DFT results

crystal	space group	case	method	remark	result	experiment
YB₆	Pm-3m, #221	Bi atom occupying an Y lattice site (Bi_Y), 1 in 8	PBEsol	-	density of states within about 0.4 eV of the Fermi level 0.181 states/eV per atom	-
Mo₁₂Co₃Ir	Fm-3, #202	-	r2SCAN	-	volume 15 Å³/atom	-
ordered Sc₃In₀.₅Ga₀.₅	P4/mmm, #123	Ta atom occupying a Sc lattice site (Ta_Sc) (next to 4 In and 8 Sc), 1 in 24	PBEsol	-	substitution energy 0.9 eV	-
Ag₇Al₃	Pm, #6	Au atom occupying an Ag lattice site (Au_Ag) (site 3 of 7), 1 in 28	HSE06	doubtful	density of states within about 0.4 eV of the Fermi level 0.214 states/eV per atom	-
Sn₂Ge₄Te₃S₃	Pm, #6	-	vdW-DF-cx	doubtful: it includes the strain energy of another functional's geometry	energy of formation -0.3 eV/atom	-
Ca₆VO₈	Fm-3m, #225	-	SCAN+rVV10	-	density of states within about 0.4 eV of the Fermi level 0.270 states/eV per atom; spin polarisation near the Fermi level 100 %; largest spin moment on one atom 1.005 μB	-
RuB₂	Pmmn, #59	(100)-oriented surface, 10.0 Å film	PBEsol	-	work function 5.1 eV	-
CaCo₃B₂	P6/mmm, #191	La atom occupying a Ca lattice site (La_Ca), 1 in 6	r2SCAN	-	density of states within about 0.4 eV of the Fermi level 0.398 states/eV per atom	-
Ru2Co2NiAl5	-	(11-20) film, about 8 Å thick (on the ordered crystal's own axes), with Ga for the outermost Al	HSE06	-	density of states within about 0.2 eV of the Fermi level 0.371 states/eV per atom	-
HfFeNi₄	R3m, #160	-	PET-OMat-S (machine-learned potential)	-	shear modulus (Hill average) 77.39 GPa; Young's modulus (Hill average) 202.7 GPa; highest zone-centre vibration of the computed cell 392.5 cm⁻¹; energy of mixing from HfFe5 and HfNi5 in the F-43m structure 28.55 meV/atom; Poisson's ratio (Hill average) 0.309; longitudinal speed of sound in a polycrystal 5.216 km/s	-
GaSb	R-3m	(0001) surface, 14.2 Å film	r2SCAN+SOC	-	density of states within about 0.2 eV of the Fermi level 0.581 states/eV per atom	-
tetragonal SrTiO₃	I4/mcm, #140	C atom occupying an O lattice site (C_O) (4-fold site), 1 in 24	r2SCAN	-	substitution energy 8.6 eV	-
BaSrCaRuO6	F-43m	-	PBEsol+SOC	not the ground state	net moment 0.2 μB/atom	-
BaGe₂	Pnma, #62	Bi atom occupying a Ge lattice site (Bi_Ge) (site 1 of 3), 1 in 32	rev-vdW-DF2	doubtful: it includes the strain energy of another functional's geometry	substitution energy 0.5 eV	-
ordered Mg₀.₇₅Cd₀.₂₅Te	P-4m2, #115	Bi atom occupying a Te lattice site (Bi_Te) (next to 2 Cd and 2 Mg), 1 in 16	r2SCAN	doubtful	net spin moment of the cell 0.333 μB; largest spin moment on one atom 0.112 μB	-
Nb3PdS6	R-3	-	r2SCAN+D3(BJ)	-	volume 18 Å³/atom	-
Ga₄GeSb₂Te	I-42m, #121	(100)-oriented surface, 12.1 Å film	HSE06	-	calculated smallest direct gap 0.882 eV	-
δ1-MoN	-	Zn atom occupying a Mo lattice site (Zn_Mo), 5.56% Zn	HSE06	doubtful: the cell isn't fully relaxed	density of states within about 0.4 eV of the Fermi level 0.403 states/eV per atom	-
MnV₃Cr₃Ru	Pmmm, #47	-	PBEsol	-	bulk modulus 265 GPa	-
YbAgBi	P6₃mc, #186	-	PBEsol	-	volume 25 Å³/atom	-
ZrPd12Bi3	P4/mmm	neutral Kr interstitial, 32-atom cell	HISS	doubtful: the average over energy may be far from the value at the Fermi level itself, and can even change the other way	density of states within about 0.4 eV of the Fermi level 0.329 states/eV per atom	-
Ru₃Co₂NiCu₂	C222, #21	Au atom occupying a Co lattice site (Au_Co) (site 2 of 2), 1 in 8	r2SCAN+rVV10	-	density of states within about 0.4 eV of the Fermi level 1.002 states/eV per atom; spin polarisation near the Fermi level -15.96 %; net spin moment of the cell 23.44 μB; largest spin moment on one atom 1.963 μB	-
Cu2SiGeO6	Pmm2	-	SOGGA	doubtful: it includes the strain energy of another functional's geometry	energy of mixing from CuSiO3 and CuGeO3 in the Pmma structure 19.73 meV/atom	-
LaPTe	Pnma, #62	(010)-oriented surface, 6.0 Å film	HSE06	-	work function 4.2 eV	-
alpha′-Ag3In	Pm-3m	-	r2SCAN	-	lattice constant a 4.186 Å	a = 4.144 Å (diffraction)
NaRuPb₂O₆	P2₁/c, #14	(001)-oriented surface, 4.0 Å film	PBEsol	-	ionization energy 4.9 eV	-
SrZnGa	Imm2, #44	(100)-oriented surface, 6.9 Å film	r2SCAN	-	surface energy 0.9 J/m2	-
ordered Sr₀.₅Ca₁.₅PtCuAl₄	Cm, #8	-	HSE06	-	energy of formation -0.6 eV/atom	-
BeAg₂I₄	I-42m, #121	(101)-oriented surface, 11.2 Å film	r2SCAN	-	ionization energy 6.3 eV	-
Ge₄C	C2/m, #12	-	r2SCAN	-	bulk modulus 96 GPa	-
LaCuGa	P31m	-	HSE06	-	density of states within about 0.4 eV of the Fermi level 0.475 states/eV per atom	-
CaAu₂In	P6₃/mmc, #194	(10-10)-oriented surface, 12.2 Å film	v2-sregTM	-	density of states within about 0.2 eV of the Fermi level 0.501 states/eV per atom	-